LAK run on Hf5Si3 (P63/mcm) finished: volume = 19 Å³/atom
PET-MAD-S 1.6 (machine-learned potential) run on Ti2NbMo3 (R-3m) finished: volume = 17 Å³/atom
DFT-r2SCAN run on NaICl2 (P63/mmc) finished: volume = 32 Å³/atom
r2SCAN+D3(BJ) run on W2VS3Se3 (Cm), ε_biax = -3% in the (100) plane finished: volume = 18 Å³/atom
r2SCANh run on stannite copper cadmium tin sulphide (I-42m) finished: volume = 21 Å³/atom
DFT-PBEsol run on La4CuAg2In (R-3m) finished: volume = 26 Å³/atom
rVV10 run on C14H4Te12 (P-1) finished: volume = 21 Å³/atom
DFT-HSE06 run on Au3VSSe3 (R3m) finished: volume = 27 Å³/atom
r2SCAN+D3(BJ) run on C2H3CuClN (P2_1/m) finished: volume = 12 Å³/atom
HSE03 run on CaAg2 (P6/mmm) finished: volume = 25 Å³/atom; vs measured: CaAg2 (Imma): volume = 23.05 Å³/atom (diffraction)
DFT-r2SCAN run on HfV2Te4 (Cm) finished: volume = 26 Å³/atom
DFT-r2SCAN run on Mg3Y4Sn (R-3m), -0.8% [11-20] uniaxial strain finished: volume = 27 Å³/atom
MACE-MPA-0 (machine-learned potential) run on Fe4CoNi3 (P4mm), ε_biax = +3% in the (100) plane finished: volume = 12 Å³/atom
PET-OMAD-S (machine-learned potential) run on Pb3SeTe2 (Immm) finished: volume = 32 Å³/atom
DFT-PBEsol run on Ta5Cr (P-3m1) finished: volume = 17 Å³/atom
DFT-PBEsol run on Nb4Al3 (I4/mmm), ε_biax = +3% in the (001) plane finished: volume = 18 Å³/atom
AM05 run on Pb3SnCd2Te6 (P3m1) finished: volume = 31 Å³/atom
DFT-r2SCAN run on Ga4BAs4Sb (R3m) finished: volume = 22 Å³/atom
DFT-PBEsol run on Si2CGe (Pmc21) finished: volume = 15 Å³/atom
DFT-PBEsol run on Li3In2 (R-3m), ε_biax = +1% in the (0001) plane finished: volume = 19 Å³/atom; vs measured: unstrained Li3In2 (R-3m): volume = 19.18 Å³/atom (diffraction)
DFT-HSE06 run on Rb2K2ZnP2 (R-3m), +2.4% [1-100] uniaxial strain finished: volume = 37 Å³/atom
DFT-r2SCAN run on Ca3SO6 (R-3) finished: volume = 11 Å³/atom
GFN1-xTB (tight binding) run on InGa5P6 (Pmm2) finished: volume = 23 Å³/atom
DFT-PBEsol run on CaCu2O3 (Pmmn), -1.5% [100] uniaxial strain finished: volume = 12 Å³/atom
PET-OMat-S (machine-learned potential) run on guanajuatite (dibismuth triselenide), -1.5% [010] uniaxial strain finished: volume = 30 Å³/atom; vs measured: unstrained Bi2Se3 (Pnma): volume = 28.11 Å³/atom (diffraction)
DFT-PBEsol run on CoPt2Cu (P4/mmm) finished: volume = 13 Å³/atom
CHGNet 0.3.0+D3(BJ) (machine-learned potential) run on C10H2I2O2S2 (P2_1/c), at 1.5 GPa (remark: doubtful: it relaxed to a cell whose proportions differ from the given one's by over 8%) finished: volume = 14 Å³/atom; vs measured: C10H2I2O2S2 (P21/c) at ambient pressure: volume = 16.37 Å³/atom (93 K, diffraction)
CHGNet 0.3.0 (machine-learned potential) run on PrNi5 (P6/mmm) finished: volume = 14 Å³/atom; vs measured: volume = 14.12 Å³/atom (diffraction)
r2SCAN+D3(BJ) run on HfSn2PtTe8 (P2/m) finished: volume = 31 Å³/atom
PET-MAD-S 1.6 (machine-learned potential) run on AuZn (P2_1/m) finished: volume = 16 Å³/atom; vs measured: AuZn (Pm-3m): volume = 15.48 Å³/atom (diffraction)
rev-vdW-DF2 run on TiMo2S6 (Cm), ε_biax = +2% in the (100) plane finished: volume = 18 Å³/atom
PET-OMat-S (machine-learned potential) run on FeCo8 (I4/mmm), +2% [100] uniaxial strain finished: volume = 11 Å³/atom